DFT results

stishovite (silica), under an applied pressure of 4 GPa by GGA-PBEsol → lattice constant a 4.174 Å, lattice constant c 2.672 Å, density 4.286 g/cm³, mean distance to the nearest neighbour 1.762 Å, shortest distance from Si to its first shell of neighbours 1.762 Å, longest distance from Si to its first shell of neighbours 1.803 Å [measured: SiO2 (P42/mnm) at ambient pressure: a = 4.179, c = 2.665 Å (powder); SiO2 (stishovite (rutile structure), P42/mnm) at ambient pressure: density 4.29 g/cm³ (298 K)]
LaOCl (lanthanum oxychloride) [P4/nmm] by GGA-PBEsol → lattice constant a 4.071 Å, lattice constant c 6.839 Å, density 5.578 g/cm³, mean distance to the nearest neighbour 2.612 Å, shortest distance from Cl to its first shell of neighbours 3.104 Å, longest distance from Cl to its first shell of neighbours 3.386 Å [measured: a = 4.109, c = 6.865 Å (PbFCl type), density 5.41 g/cm³]
rock-salt ZrC [Fm-3m], at 1.5 GPa by GGA-PBEsol → lattice constant a 4.662 Å, density 6.768 g/cm³, mean distance to the nearest neighbour 2.331 Å, shortest distance from C to its first shell of neighbours 2.331 Å, longest distance from C to its first shell of neighbours 2.331 Å, change in volume -0.622 % [measured: ZrC (Fm-3m) at ambient pressure: density 6730 kg/m³; ZrC (face-centred cubic, Fm-3m) at ambient pressure: a = 4.698 Å]
Na2Te [Fm-3m], at 3 GPa by GGA-PBEsol → lattice constant a 6.966 Å, density 3.411 g/cm³, mean distance to the nearest neighbour 3.016 Å, shortest distance from Na to its first shell of neighbours 3.016 Å, longest distance from Na to its first shell of neighbours 3.016 Å, change in volume -10.83 % [measured: Na2Te (Fm-3m) at ambient pressure: density 2.9 g/cm³; Na2Te (antifluorite, Fm-3m) at ambient pressure: a = 7.329 Å]
Cr3Si-type Mo₃Al, under an applied pressure of 3 GPa by GGA-PBEsol → lattice constant a 4.900 Å, density 8.885 g/cm³, mean distance to the nearest neighbour 2.523 Å, shortest distance from Mo to its first shell of neighbours 2.450 Å, longest distance from Mo to its first shell of neighbours 3.001 Å, change in volume -1.213 % [measured: Mo3Al (A15, Pm-3n) at ambient pressure: a = 4.95 Å; Mo3Al (Pm-3n) at ambient pressure: density 8.619 g/cm³ (X-ray)]
magnesium zinc oxide (MgZnO₂) [P-6m2] by GGA-PBEsol → lattice constant a 3.472 Å, lattice constant c 4.281 Å, density 4.522 g/cm³, mean distance to the nearest neighbour 2.004 Å, shortest distance from Zn to its first shell of neighbours 2.004 Å, longest distance from Zn to its first shell of neighbours 2.141 Å
alpha-WB [I41/amd] by GGA-PBEsol → lattice constant a 3.122 Å, lattice constant c 16.87 Å, density 15.72 g/cm³, mean distance to the nearest neighbour 2.098 Å [measured: a = 3.115, c = 16.92 Å (α-MoB type, tetragonal), density 15.744 g/cm³ (α)]
GaBNP [P3m1], (0001) in-plane biaxial strain of +3.6% by GGA-PBEsol → lattice constant a 3.294 Å, lattice constant c 5.311 Å, density 4.177 g/cm³, mean distance to the nearest neighbour 1.801 Å, shortest distance from B to its first shell of neighbours 1.577 Å, longest distance from B to its first shell of neighbours 1.577 Å
nickeline (nickel arsenide), (11-20) in-plane biaxial strain of -1% by GGA-PBEsol → lattice constant a 3.583 Å, lattice constant c 4.892 Å, density 8.076 g/cm³, mean distance to the nearest neighbour 2.408 Å, shortest distance from Ni to its first shell of neighbours 2.408 Å, longest distance from Ni to its first shell of neighbours 2.446 Å [measured: unstrained NiAs (NiAs type, P63/mmc): a = 3.6, c = 5 Å; unstrained NiAs (P63/mmc): density 7.78 g/cm³]
indium gallium nitride (InGaN₂) [R3m] by GGA-PBEsol → lattice constant a 3.347 Å, lattice constant c 16.53 Å, density 6.605 g/cm³, mean distance to the nearest neighbour 1.992 Å, shortest distance from N to its first shell of neighbours 1.922 Å, longest distance from N to its first shell of neighbours 2.162 Å
wurtzite ZnO [P63mc], +0.5% biaxial strain in the (0001) plane by GGA-PBEsol → lattice constant a 3.248 Å, lattice constant c 5.189 Å, density 5.703 g/cm³, mean distance to the nearest neighbour 1.973 Å, shortest distance from Zn to its first shell of neighbours 1.973 Å, longest distance from Zn to its first shell of neighbours 1.980 Å [measured: unstrained ZnO (wurtzite, P63mc): a = 3.24, c = 5.19 Å (varistor ceramic main phase, small amount of Co dissolved); unstrained ZnO (zincite, P63mc): density 5.68 g/cm³ (specific gravity)]
α-hafnium, under an applied pressure of 1 GPa by GGA-PBEsol → lattice constant a 3.150 Å, lattice constant c 4.988 Å, density 13.83 g/cm³, mean distance to the nearest neighbour 3.087 Å, shortest distance from Hf to its first shell of neighbours 3.087 Å, longest distance from Hf to its first shell of neighbours 3.150 Å [measured: Hf (HCP, P63/mmc) at ambient pressure: a = 3.188, c = 5.042 Å; Hf (hex, P63/mmc) at ambient pressure: density 13.1 g/cm³]